DFT results

Q: What does r²SCANh give for monoclinic MgB2O4 (space group C2/c)?
A: The E_form is -2.8 eV atom⁻¹.

Task: estimate the r²SCAN result for chalcopyrite ZnSiAs2.
Answer: electronic part of the relative permittivity at the r²SCAN level 10.92
As measured, it has an electronic permittivity of 10.308 (in the basal plane).

Task: estimate the HSE result for Na2UO4 (space group Pbca).
Answer: calculated Eg^dir 4.08 eV and calculated SOC-corrected band gap 3.48 eV

Q: What does r²SCAN give for tetragonal Sc4AsS3 (space group I4/mmm)?
A: The volume is 18 A^3/atom.

Task: estimate the HSE result for trigonal ordered In0.5Ga0.5Se0.5S0.5 (space group P-3m1).
Answer: volume 28 A^3/atom

Task: estimate the HSE result for beta-Mn2V2O7 (space group C2/m).
Answer: net spin moment 0.0 μB/atom

Task: estimate the derived from diffusion Monte Carlo on cohesion (with LDA's fixed nodes) and from the RPA on formation and cohesion (on r²SCAN's orbitals) result for tetragonal MgAl2SiN4 (space group I-42m).
Answer: cohesive energy missed by the RPA 0.20 eV atom⁻¹

Task: estimate the the RPA on the spins' coupling (on r²SCAN+U's orbitals) result for trigonal BaCoTeO6 (space group P312) (remark: too small to rank the orders).
Answer: energy of antiparallel relative to parallel spins in the random phase approximation 2 meV per magnetic atom

Q: What does r²SCAN give for ZrNiPb half-Heusler?
A: The shear modulus μ is 70 GPa and the modulus of elasticity in tension is 177 GPa.

Task: estimate the r²SCAN result for monoclinic Mn2Pd3Sn (space group C2/m) (remark: the magnetic order is undecided).
Answer: net spin moment 0.0 μB/atom

Task: estimate the r²SCAN+D4 result for monoclinic MoBr2Cl2 (space group P2/c).
Answer: volume 28 A^3/atom

Q: What does r²SCAN give for trigonal CaAs2O6 (space group P-31m)?
A: The shear modulus μ is 73 GPa and the modulus of elasticity in tension is 185 GPa.

Q: What does HSE give for monoclinic Ca5VO6 (space group C2/m)?
A: The calculated E_gap is 3.2 eV.

Task: estimate the r²SCAN result for Ti8C3N4 (space group C2/m).
Answer: E_form -1.5 eV atom⁻¹

Task: estimate the r²SCAN+rVV10 result for rhombohedral TlGe3SbTe5 (space group R3m).
Answer: density 6.69 g/cm^3, signed distance to the hull of all other phases (positive above) 26 meV/atom and cohesive energy 3.10 eV atom⁻¹

Q: What does r²SCAN give for tetragonal HoTi2Ga4 (space group I4/mmm)?
A: The volume is 18 A^3/atom.

Q: What does r²SCAN give for a (331) slab of cubic Ti6Ni7Al16 (space group Fm-3m) (treated as non-magnetic)?
A: The surface formation energy is 2.0 J/m^2.

Q: What does r²SCAN give for monoclinic Ti4TaRe (space group C2/m)?
A: The E_form is -0.2 eV atom⁻¹.

Task: estimate the r²SCAN result for tetragonal MgPd (space group P4/mmm).
Answer: E_form -0.7 eV atom⁻¹

Q: What does evGW0 from r²SCAN give for tetragonal Hf3GeO8 (space group I-42m)?
A: The smallest direct gap from eigenvalue self-consistent GW0 is 7.40 eV.

Task: estimate the r²SCAN result for orthorhombic MnFe4Si3 (space group Amm2) (remark: the magnetic order is undecided).
Answer: net spin moment 1.3 μB/atom
In experiments on MnFe4Si3 (alloy, P63/mcm), the saturation moment per atom is 0.9523 μB (20 K, vibrating-sample magnetometry).

Task: estimate the r²SCAN result for a (010) slab of orthorhombic ThWB4 (space group Cmmm).
Answer: surface formation energy 2.3 J/m^2

Q: What does the relaxation of a second structure type (r²SCAN) give for rock salt TlI?
A: The calculated Kohn–Sham gap change on transformation to the zincblende phase is 0.48 eV and the (VZB − V_initial)/V_initial is 39.9 %.

Q: What does r²SCAN give for orthorhombic Hf2Ni3Al5 (space group Cmc2_1)?
A: The shear modulus μ is 74 GPa and the modulus of elasticity in tension is 190 GPa.

Q: What does r²SCAN give for a (001) slab of orthorhombic MnFeGa2 (space group Pmmm)?
A: The E_vac − EF is 4.0 eV.

Q: What does r²SCAN give for Mg2RhH4 (space group Immm)?
A: The calculated E_gap is 0.0 eV.

Task: estimate the HSE06+D3 result for chalcopyrite CuGaTe2 (space group I-42d).
Answer: E_form -0.3 eV atom⁻¹
In experiments on it, the formation enthalpy is -168.2 kJ/mol.

Q: What does r²SCAN give for tetragonal Sc2MoO6 (space group P4_2/mnm)?
A: The net spin moment is 0.0 μB/atom.

Task: estimate the r²SCAN result for tetragonal AgInS2.
Answer: E_form -0.6 eV atom⁻¹

Task: estimate the r²SCAN+rVV10 result for monoclinic AlSb2S4Br (space group C2/m).
Answer: volume 23 A^3/atom

Q: What does r²SCAN+rVV10 give for CS2O3F2 (space group P3121)?
A: The net spin moment is 0.0 μB/atom.

Task: estimate the r²SCAN+U result for YMoO3 (space group Pnma).
Answer: shear modulus μ 71 GPa and modulus of elasticity in tension 190 GPa